InBi3S6 (space group R3m) by Boltzmann equation in r²SCAN+rVV10 -> relative coherence contribution to the lattice thermal conductivity at 300 K (BTE, r2SCAN) 17.55 %, r2SCAN+vdW average phonon linewidth-to-frequency ratio at 300 K 5.8 %, r2SCAN BTE lattice thermal conductivity at 300 K, averaged over x, y and z 1.46 W/(m·K)
Ba3Si6O9N4 (space group P3) by Boltzmann equation in r²SCAN -> relative coherence contribution to the lattice thermal conductivity at 300 K (BTE, r2SCAN) 9.57 %, κL,max/κL,min at 300 K (r2SCAN, BTE) 1.41, lattice contribution to the thermal conductivity along the least conducting axis at 300 K, calculated by solving the BTE with the r²SCAN functional 2.58 W/(m·K), average relative linewidth ⟨Γ/ω⟩ at 300 K from the r2SCAN phonon Boltzmann equation 1.62 %, avg. lattice thermal conductivity (LTC) at 300 K with the r2SCAN meta-GGA 3.28 W/(m·K)
Sr3SiO5 (space group P4/ncc) by Boltzmann equation in r²SCAN -> relative coherence contribution to the lattice thermal conductivity at 300 K (BTE, r2SCAN) 28.22 %, κL,max/κL,min at 300 K (r2SCAN, BTE) 1.25, lattice contribution to the thermal conductivity along the least conducting axis at 300 K, calculated by solving the BTE with the r²SCAN functional 1.54 W/(m·K), average relative linewidth ⟨Γ/ω⟩ at 300 K from the r2SCAN phonon Boltzmann equation 3.28 %, avg. lattice thermal conductivity (LTC) at 300 K with the r2SCAN meta-GGA 1.8 W/(m·K)
Pd12Cu6Te (space group R-3) by Boltzmann equation in r²SCAN -> relative coherence contribution to the lattice thermal conductivity at 300 K (BTE, r2SCAN) 31.25 %, average relative linewidth ⟨Γ/ω⟩ at 300 K from the r2SCAN phonon Boltzmann equation 4.14 %
GaLuO3 (space group P63cm) by Boltzmann equation in r²SCAN -> relative coherence contribution to the lattice thermal conductivity at 300 K (BTE, r2SCAN) 4.05 %, κL,max/κL,min at 300 K (r2SCAN, BTE) 1.20, lattice contribution to the thermal conductivity along the least conducting axis at 300 K, calculated by solving the BTE with the r²SCAN functional 14.20 W/(m·K), average relative linewidth ⟨Γ/ω⟩ at 300 K from the r2SCAN phonon Boltzmann equation 1.86 %, avg. lattice thermal conductivity (LTC) at 300 K with the r2SCAN meta-GGA 15.16 W/(m·K)
CaSrGe (space group Pnma) by Boltzmann equation in r²SCAN -> relative coherence contribution to the lattice thermal conductivity at 300 K (BTE, r2SCAN) 7.62 %, κL,max/κL,min at 300 K (r2SCAN, BTE) 1.11, lattice contribution to the thermal conductivity along the least conducting axis at 300 K, calculated by solving the BTE with the r²SCAN functional 1.71 W/(m·K), average relative linewidth ⟨Γ/ω⟩ at 300 K from the r2SCAN phonon Boltzmann equation 1.54 %, avg. lattice thermal conductivity (LTC) at 300 K with the r2SCAN meta-GGA 1.8 W/(m·K)
PrAsO4 (space group I41/amd) by Boltzmann equation in r²SCAN -> relative coherence contribution to the lattice thermal conductivity at 300 K (BTE, r2SCAN) 3.00 %, κL,max/κL,min at 300 K (r2SCAN, BTE) 1.45, lattice contribution to the thermal conductivity along the least conducting axis at 300 K, calculated by solving the BTE with the r²SCAN functional 9.89 W/(m·K), average relative linewidth ⟨Γ/ω⟩ at 300 K from the r2SCAN phonon Boltzmann equation 1.30 %, avg. lattice thermal conductivity (LTC) at 300 K with the r2SCAN meta-GGA 11.38 W/(m·K)
Gd4Ga2O9 (space group P21/c) by Boltzmann equation in r²SCAN -> relative coherence contribution to the lattice thermal conductivity at 300 K (BTE, r2SCAN) 20.00 %, mode-averaged phonon linewidth normalized by frequency at 300 K with the r2SCAN meta-GGA 3.3 %
KSc(CO3)2 (space group R-3) by Boltzmann equation in r²SCAN -> relative coherence contribution to the lattice thermal conductivity at 300 K (BTE, r2SCAN) 20.44 %, κL,max/κL,min at 300 K (r2SCAN, BTE) 3.15, lattice contribution to the thermal conductivity along the least conducting axis at 300 K, calculated by solving the BTE with the r²SCAN functional 0.79 W/(m·K), average relative linewidth ⟨Γ/ω⟩ at 300 K from the r2SCAN phonon Boltzmann equation 5.75 %, avg. lattice thermal conductivity (LTC) at 300 K with the r2SCAN meta-GGA 1.92 W/(m·K)
TaCuO3 (space group C2/m) by Boltzmann equation in r²SCAN -> relative coherence contribution to the lattice thermal conductivity at 300 K (BTE, r2SCAN) 9.92 %, κL,max/κL,min at 300 K (r2SCAN, BTE) 2.80, lattice contribution to the thermal conductivity along the least conducting axis at 300 K, calculated by solving the BTE with the r²SCAN functional 1.80 W/(m·K), average relative linewidth ⟨Γ/ω⟩ at 300 K from the r2SCAN phonon Boltzmann equation 3.07 %, avg. lattice thermal conductivity (LTC) at 300 K with the r2SCAN meta-GGA 3.14 W/(m·K)
TeSe5 (space group C2) by Boltzmann equation in r²SCAN+rVV10 -> relative coherence contribution to the lattice thermal conductivity at 300 K (BTE, r2SCAN) 6.26 %, κL,max/κL,min at 300 K (r2SCAN, BTE) 3.50, lattice contribution to the thermal conductivity along the least conducting axis at 300 K, calculated by solving the BTE with the r²SCAN functional 0.82 W/(m·K), average relative linewidth ⟨Γ/ω⟩ at 300 K from the r2SCAN phonon Boltzmann equation 2.59 %, r²SCAN+rVV10 κl,avg at T = 300 K 1.55 W/(m·K)
Cu2ZnGeSeS3 (space group Cm) by Boltzmann equation in r²SCAN -> relative coherence contribution to the lattice thermal conductivity at 300 K (BTE, r2SCAN) 1.70 %, lattice thermal conductivity anisotropy κ_max/κ_min at 300 K (r2SCAN) 1.21, lattice thermal conductivity along the least conductive direction at 300 K (r2SCAN) 6.93 W/(m·K), mode-averaged phonon linewidth normalized by frequency at 300 K with the r2SCAN meta-GGA 2.5 %, r2SCAN BTE lattice thermal conductivity at 300 K, averaged over x, y and z 7.43 W/(m·K)
SnCu2BaS4 (space group P3121) by Boltzmann equation in r²SCAN -> relative coherence contribution to the lattice thermal conductivity at 300 K (BTE, r2SCAN) 10.40 %, κL,max/κL,min at 300 K (r2SCAN, BTE) 1.04, lattice contribution to the thermal conductivity along the least conducting axis at 300 K, calculated by solving the BTE with the r²SCAN functional 1.82 W/(m·K), mode-averaged phonon linewidth normalized by frequency at 300 K with the r2SCAN meta-GGA 4.2 %, avg. lattice thermal conductivity (LTC) at 300 K with the r2SCAN meta-GGA 1.87 W/(m·K)
Mg3CaGeN4 (space group I41/a) by Boltzmann equation in r²SCAN -> relative coherence contribution to the lattice thermal conductivity at 300 K (BTE, r2SCAN) 20.31 %, κL,max/κL,min at 300 K (r2SCAN, BTE) 1.09, lattice thermal conductivity along the least conductive direction at 300 K (r2SCAN) 4.29 W/(m·K), average relative linewidth ⟨Γ/ω⟩ at 300 K from the r2SCAN phonon Boltzmann equation 1.65 %, r2SCAN BTE lattice thermal conductivity at 300 K, averaged over x, y and z 4.54 W/(m·K)
GaBe2CuTe4 (space group I-42m) by Boltzmann equation in r²SCAN -> relative coherence contribution to the lattice thermal conductivity at 300 K (BTE, r2SCAN) 0.39 %, lattice thermal conductivity anisotropy κ_max/κ_min at 300 K (r2SCAN) 1.19, lattice thermal conductivity along the least conductive direction at 300 K (r2SCAN) 17.51 W/(m·K), mode-averaged phonon linewidth normalized by frequency at 300 K with the r2SCAN meta-GGA 0.7 %, r2SCAN BTE lattice thermal conductivity at 300 K, averaged over x, y and z 19.70 W/(m·K)
NaGe2N3 (space group Cmc21) by Boltzmann equation in r²SCAN -> relative coherence contribution to the lattice thermal conductivity at 300 K (BTE, r2SCAN) 0.98 %, κL,max/κL,min at 300 K (r2SCAN, BTE) 1.31, lattice contribution to the thermal conductivity along the least conducting axis at 300 K, calculated by solving the BTE with the r²SCAN functional 24.99 W/(m·K), average relative linewidth ⟨Γ/ω⟩ at 300 K from the r2SCAN phonon Boltzmann equation 0.73 %, r2SCAN BTE lattice thermal conductivity at 300 K, averaged over x, y and z 29.75 W/(m·K), average lattice thermal conductivity at 300 K for a grain size of 20 nm (r2SCAN) 6.8 W/(m·K)
Sr3BO3P (space group P63/mmc) by Boltzmann equation in r²SCAN -> relative coherence contribution to the lattice thermal conductivity at 300 K (BTE, r2SCAN) 5.88 %, κL,max/κL,min at 300 K (r2SCAN, BTE) 1.04, lattice thermal conductivity along the least conductive direction at 300 K (r2SCAN) 2.93 W/(m·K), average relative linewidth ⟨Γ/ω⟩ at 300 K from the r2SCAN phonon Boltzmann equation 2.29 %, r2SCAN BTE lattice thermal conductivity at 300 K, averaged over x, y and z 3.01 W/(m·K)
CuAlTeSe (space group Cc) by Boltzmann equation in r²SCAN -> relative coherence contribution to the lattice thermal conductivity at 300 K (BTE, r2SCAN) 1.26 %, κL,max/κL,min at 300 K (r2SCAN, BTE) 1.17, lattice contribution to the thermal conductivity along the least conducting axis at 300 K, calculated by solving the BTE with the r²SCAN functional 6.19 W/(m·K), average relative linewidth ⟨Γ/ω⟩ at 300 K from the r2SCAN phonon Boltzmann equation 1.55 %, r2SCAN BTE lattice thermal conductivity at 300 K, averaged over x, y and z 6.66 W/(m·K)
AlSiCN (space group P3m1) by Boltzmann equation in r²SCAN -> relative coherence contribution to the lattice thermal conductivity at 300 K (BTE, r2SCAN) 0.02 %, κL,max/κL,min at 300 K (r2SCAN, BTE) 1.44, lattice contribution to the thermal conductivity along the least conducting axis at 300 K, calculated by solving the BTE with the r²SCAN functional 231.93 W/(m·K), average relative linewidth ⟨Γ/ω⟩ at 300 K from the r2SCAN phonon Boltzmann equation 0.18 %, avg. lattice thermal conductivity (LTC) at 300 K with the r2SCAN meta-GGA 300.2 W/(m·K)
Zn3MgO4 (space group Cm) by Boltzmann equation in r²SCAN+rVV10 -> relative coherence contribution to the lattice thermal conductivity at 300 K (BTE, r2SCAN) 1.00 %, κL,max/κL,min at 300 K (r2SCAN, BTE) 1.23, lattice contribution to the thermal conductivity along the least conducting axis at 300 K, calculated by solving the BTE with the r²SCAN functional 25.61 W/(m·K), average relative linewidth ⟨Γ/ω⟩ at 300 K from the r2SCAN phonon Boltzmann equation 0.90 %, r²SCAN+rVV10 κl,avg at T = 300 K 27.9 W/(m·K)
Ba2Ga2O5 (space group Pbca) by Boltzmann equation in r²SCAN -> relative coherence contribution to the lattice thermal conductivity at 300 K (BTE, r2SCAN) 25.39 %, mode-averaged phonon linewidth normalized by frequency at 300 K with the r2SCAN meta-GGA 2.7 %
Mg2TeSe (space group R3m) by Boltzmann equation in r²SCAN -> relative coherence contribution to the lattice thermal conductivity at 300 K (BTE, r2SCAN) 0.46 %, κL,max/κL,min at 300 K (r2SCAN, BTE) 1.24, lattice contribution to the thermal conductivity along the least conducting axis at 300 K, calculated by solving the BTE with the r²SCAN functional 11.33 W/(m·K), average relative linewidth ⟨Γ/ω⟩ at 300 K from the r2SCAN phonon Boltzmann equation 0.83 %, avg. lattice thermal conductivity (LTC) at 300 K with the r2SCAN meta-GGA 13.2 W/(m·K)
chalcopyrite AgGaSe2 (space group I-42d) by Boltzmann equation in r²SCAN -> relative coherence contribution to the lattice thermal conductivity at 300 K (BTE, r2SCAN) 14.98 %, κL,max/κL,min at 300 K (r2SCAN, BTE) 1.17, lattice contribution to the thermal conductivity along the least conducting axis at 300 K, calculated by solving the BTE with the r²SCAN functional 0.74 W/(m·K), average relative linewidth ⟨Γ/ω⟩ at 300 K from the r2SCAN phonon Boltzmann equation 5.07 %, r2SCAN BTE lattice thermal conductivity at 300 K, averaged over x, y and z 0.82 W/(m·K); vs experiment: thermal conductivity 1.1 W/(m K) (295 K, earlier value)
orthorhombic GaLiSe2 by Boltzmann equation in r²SCAN -> relative coherence contribution to the lattice thermal conductivity at 300 K (BTE, r2SCAN) 1.32 %, κL,max/κL,min at 300 K (r2SCAN, BTE) 1.20, lattice contribution to the thermal conductivity along the least conducting axis at 300 K, calculated by solving the BTE with the r²SCAN functional 7.09 W/(m·K), average relative linewidth ⟨Γ/ω⟩ at 300 K from the r2SCAN phonon Boltzmann equation 1.06 %, avg. lattice thermal conductivity (LTC) at 300 K with the r2SCAN meta-GGA 7.68 W/(m·K)
In2CdGeN4 (space group I-42m) by Boltzmann equation in r²SCAN+rVV10 -> relative coherence contribution to the lattice thermal conductivity at 300 K (BTE, r2SCAN) 0.33 %, κL,max/κL,min at 300 K (r2SCAN, BTE) 1.13, lattice contribution to the thermal conductivity along the least conducting axis at 300 K, calculated by solving the BTE with the r²SCAN functional 33.77 W/(m·K), average relative linewidth ⟨Γ/ω⟩ at 300 K from the r2SCAN phonon Boltzmann equation 0.51 %, r2SCAN BTE lattice thermal conductivity at 300 K, averaged over x, y and z 36.66 W/(m·K)
Ge3Te4 (space group R-3m) by Boltzmann equation in r²SCAN+D4 -> relative coherence contribution to the lattice thermal conductivity at 300 K (BTE, r2SCAN) 9.27 %, r2SCAN+vdW average phonon linewidth-to-frequency ratio at 300 K 2.8 %
SrAl9ZrO18B (space group P63/m) by Boltzmann equation in r²SCAN -> relative coherence contribution to the lattice thermal conductivity at 300 K (BTE, r2SCAN) 14.19 %, κL,max/κL,min at 300 K (r2SCAN, BTE) 1.35, lattice contribution to the thermal conductivity along the least conducting axis at 300 K, calculated by solving the BTE with the r²SCAN functional 6.34 W/(m·K), mode-averaged phonon linewidth normalized by frequency at 300 K with the r2SCAN meta-GGA 1.2 %, avg. lattice thermal conductivity (LTC) at 300 K with the r2SCAN meta-GGA 7.08 W/(m·K)
Ga4SbP3 (space group Amm2) by Boltzmann equation in r²SCAN+rVV10 -> relative coherence contribution to the lattice thermal conductivity at 300 K (BTE, r2SCAN) 0.27 %, κL,max/κL,min at 300 K (r2SCAN, BTE) 1.33, lattice contribution to the thermal conductivity along the least conducting axis at 300 K, calculated by solving the BTE with the r²SCAN functional 24.95 W/(m·K), average relative linewidth ⟨Γ/ω⟩ at 300 K from the r2SCAN phonon Boltzmann equation 0.66 %, r²SCAN+rVV10 κl,avg at T = 300 K 28.22 W/(m·K)
K3AsSe3 (space group P213) by Boltzmann equation in r²SCAN+rVV10 -> relative coherence contribution to the lattice thermal conductivity at 300 K (BTE, r2SCAN) 41.75 %, κL,max/κL,min at 300 K (r2SCAN, BTE) 1.00, lattice contribution to the thermal conductivity along the least conducting axis at 300 K, calculated by solving the BTE with the r²SCAN functional 0.35 W/(m·K), average relative linewidth ⟨Γ/ω⟩ at 300 K from the r2SCAN phonon Boltzmann equation 5.10 %, r2SCAN BTE lattice thermal conductivity at 300 K, averaged over x, y and z 0.35 W/(m·K)
NaCs3S2 (space group Ibam) by Boltzmann equation in r²SCAN+rVV10 -> relative coherence contribution to the lattice thermal conductivity at 300 K (BTE, r2SCAN) 19.58 %, κL,max/κL,min at 300 K (r2SCAN, BTE) 1.82, lattice contribution to the thermal conductivity along the least conducting axis at 300 K, calculated by solving the BTE with the r²SCAN functional 0.51 W/(m·K), average relative linewidth ⟨Γ/ω⟩ at 300 K from the r2SCAN phonon Boltzmann equation 5.18 %, r2SCAN BTE lattice thermal conductivity at 300 K, averaged over x, y and z 0.67 W/(m·K)
Cd4Te2SeS (space group I-42m) by Boltzmann equation in r²SCAN+rVV10 -> relative coherence contribution to the lattice thermal conductivity at 300 K (BTE, r2SCAN) 2.98 %, κL,max/κL,min at 300 K (r2SCAN, BTE) 1.19, lattice contribution to the thermal conductivity along the least conducting axis at 300 K, calculated by solving the BTE with the r²SCAN functional 2.93 W/(m·K), average relative linewidth ⟨Γ/ω⟩ at 300 K from the r2SCAN phonon Boltzmann equation 2.79 %, r2SCAN BTE lattice thermal conductivity at 300 K, averaged over x, y and z 3.31 W/(m·K)
SrNaAs (space group P-62m) by Boltzmann equation in r²SCAN -> relative coherence contribution to the lattice thermal conductivity at 300 K (BTE, r2SCAN) 5.85 %, lattice thermal conductivity anisotropy κ_max/κ_min at 300 K (r2SCAN) 1.33, lattice thermal conductivity along the least conductive direction at 300 K (r2SCAN) 2.30 W/(m·K), mode-averaged phonon linewidth normalized by frequency at 300 K with the r2SCAN meta-GGA 1.3 %, r2SCAN BTE lattice thermal conductivity at 300 K, averaged over x, y and z 2.55 W/(m·K)